{"compound": "TaZn2 intermetallic", "space_group": "Fd-3m", "method": "PBEsol", "cell volume per atom [Å³/atom]": 14}
{"compound": "copper palladium nitride Cu3PdN", "space_group": "Pm-3m", "system": "(110) biaxial strain, ε = -1.5%", "method": "WC", "remark": "doubtful", "average in-plane stress (tensile positive) [GPa]": -4.181}
{"compound": "Pt6Ge2Si", "space_group": "P-6", "method": "AM05", "average DOS within approximately ±0.2 eV of the Fermi level [states/eV per atom]": 0.207}
{"compound": "Fe3Pt4Ni5 intermetallic", "space_group": "Amm2", "method": "PET-OMat-S (machine-learned potential)", "lowest q = 0 optical phonon frequency ν_opt (minus sign if imaginary) [cm⁻¹]": 70.00}
{"compound": "yttrium scandium gallium nitride YSc3Ga3N7", "space_group": "R3m", "system": "using the YSc3In3N7 cell parameters", "method": "PBEsol", "effective mass of electrons [m_e]": 0.34}
{"compound": "cubic Rb2Se", "system": "(110) biaxial strain, ε = +0.8%", "method": "r2SCAN+D3(BJ)-ATM", "total (electronic + ionic) dielectric constant": 6}
{"compound": "SiSn", "space_group": "Pmma", "system": "-2.4% biaxial strain in the (001) plane", "method": "PBEsol", "ΔE vs. the undeformed cell [meV atom⁻¹]": 10.95, "average in-plane stress (tensile positive) [GPa]": -2.726}
{"compound": "yttrium gallium aluminum nitride YGaAl2N4", "space_group": "Pm", "system": "using the InGaAl2N4 cell parameters", "method": "PBEsol", "effective mass of electrons [m_e]": 0.28}
{"compound": "beryllium chloride BeCl2", "space_group": "P-3m1", "system": "-0.8% uniaxial strain parallel to [1-100]", "method": "HSE06@PBE", "calculated energy band gap [eV]": 7.1}
{"compound": "high tridymite (SiO2)", "method": "PBEsol", "remark": "doubtful", "orientationally averaged effective hole mass (harmonic average) [m_e]": 1.452}
{"compound": "FePSe3", "space_group": "R-3", "method": "rev-vdW-DF2", "remark": "doubtful: it relaxed to a cell whose proportions differ from the given one's by over 8%", "formation energy from the elements [eV per atom]": -0.2}
{"compound": "AgCu2Sn intermetallic", "space_group": "F-43m", "system": "using the AgCu2Ga cell parameters", "method": "optB88-vdW", "average DOS within approximately ±0.2 eV of the Fermi level [states/eV per atom]": 0.204, "avg. Fermi velocity v_F [10⁵ m/s]": 12.92}
{"compound": "HfSi3C4", "space_group": "P3m1", "method": "SevenNet-0 (machine-learned potential)", "cell volume per atom [Å³/atom]": 12}
{"compound": "GdNi12B6", "space_group": "R-3m", "method": "PBE+U", "largest on-site spin moment [μ_B]": 6.890}
{"compound": "MgHgZn2S4", "space_group": "P3m1", "method": "PET-OMat-S (machine-learned potential)", "Voigt–Reuss–Hill shear modulus [GPa]": 23.74, "aggregate Young's modulus Y (VRH) [GPa]": 62.77, "elastic tensor component C11 [GPa]": 88.96, "elastic tensor component C12 [GPa]": 44.55, "elastic tensor component C13 [GPa]": 38.05, "elastic tensor component C33 [GPa]": 111.2}
{"compound": "yttrium oxide YO", "space_group": "F-43m", "method": "PBEsol", "unit-cell edge length a [Å]": 5.212, "crystallographic density D_x [g/cm^3]": 4.921, "average distance from each atom to its closest neighbor [Å]": 2.257, "shortest O nearest-neighbour distance [Å]": 2.257, "d_max from O to its first coordination shell [Å]": 2.257}
{"compound": "ordered In0.5Ga0.5S", "system": "sheet, under an in-plane biaxial strain of -1%", "method": "RPBE", "effective mass of electrons [m_e]": 0.24}
{"compound": "MnFe3 intermetallic", "space_group": "P-6m2", "method": "LDA", "remark": "doubtful", "avg. Fermi velocity v_F [10⁵ m/s]": 3.324}
{"compound": "mercury chromium oxide Hg2CrO4", "system": "sheet", "method": "AM05", "remark": "doubtful: it relaxed to a cell whose proportions differ from the given one's by over 8%", "calculated energy band gap [eV]": 1.3}
{"compound": "Sb", "space_group": "P63/mmc", "method": "PBE+D3(BJ)", "cell volume per atom [Å³/atom]": 28, "measured": "Sb (R-3m): volume 30.14 Å³/atom (diffraction)"}
{"compound": "AgPd6AuSn4 intermetallic", "space_group": "P-3m1", "system": "at 6 GPa", "method": "LDA", "remark": "doubtful", "average DOS within approximately ±0.4 eV of the Fermi level [states/eV per atom]": 0.362}
{"compound": "ordered BaHf0.5Zr0.5O3", "space_group": "P4/mmm", "system": "uniaxial ε_[110] = -1.5%, ε_⊥ = 0", "method": "PBEsol", "lowest q = 0 optical phonon frequency ν_opt (minus sign if imaginary) [cm⁻¹]": 80.30, "one-third of the trace of the high-frequency dielectric tensor": 4.834, "orientationally averaged refractive index in the long-wavelength limit": 2.199}
{"compound": "scandium copper gallium oxide ScCu2GaO4", "space_group": "P-3m1", "system": "(0001) biaxial strain, ε = +3%", "method": "PBEsol+U", "orientationally averaged effective hole mass (harmonic average) [m_e]": 3.342}
{"compound": "tin silicide SnSi11", "space_group": "Cm", "system": "-0.75% uniaxial strain parallel to [001]", "method": "PBE", "cell volume per atom [Å³/atom]": 21}
{"compound": "NbReS4", "system": "sheet", "method": "LDA", "ionisation energy [eV]": 6.0}
{"compound": "calcium cadmium zinc oxide CaCd2ZnO4", "space_group": "P3m1", "method": "MACE-MPA-0 (machine-learned potential)", "remark": "without LO-TO splitting", "highest optical phonon frequency at Γ [cm⁻¹]": 499}
{"compound": "tin nickel fluoride SnNiF4", "space_group": "C2/c", "method": "PBE+U", "cell volume per atom [Å³/atom]": 16}
{"compound": "TaNbN2", "space_group": "Imm2", "system": "+1.5% biaxial strain in the (001) plane", "method": "PBEsol", "ΔE vs. the undeformed cell [meV atom⁻¹]": 11.70, "average in-plane stress (tensile positive) [GPa]": 11.94}
{"compound": "hafnium scandium nitride HfSc3N4", "space_group": "Pm-3m", "system": "-1.5% uniaxial strain parallel to [001]", "method": "MACE-MPA-0 (machine-learned potential)", "ΔE vs. the undeformed cell [meV atom⁻¹]": 3.385, "uniaxial stress σ (positive in tension) [GPa]": -6.487}
{"compound": "NiPS3", "space_group": "C2/m", "system": "(001) biaxial strain, ε = +0.75%", "method": "r2SCAN0", "calculated energy band gap [eV]": 4.1, "measured": "unstrained NiPS3 (monoclinic, C2/m): band gap 1.6 eV (approximate)"}
{"compound": "BiSbTe3", "system": "sheet, under an in-plane biaxial strain of +1.5%", "method": "PET-OMAD-S (machine-learned potential)", "ΔE vs. the undeformed cell [meV atom⁻¹]": 2.532, "mean normal membrane stress (tension positive) [N/m]": 0.833}
{"compound": "FePd", "space_group": "Pm-3m", "method": "r2SCAN", "remark": "not the ground state", "average DOS within approximately ±0.2 eV of the Fermi level [states/eV per atom]": 1.054, "avg. Fermi velocity v_F [10⁵ m/s]": 3.335, "spin polarization P close to the Fermi level [%]": -76.40, "largest on-site spin moment [μ_B]": 3.304, "measured": "FePd (P4/mmm): ordered moment 3.01 μB (powder, for Fe, neutron diffraction at room temperature)"}